C14H16B2FeO4 (C2/m): theory against experiment

Volume: expt.: 9.13 Å³/atom (150 K, diffraction) | calculated: r²SCAN+rVV10 8.61 Å³/atom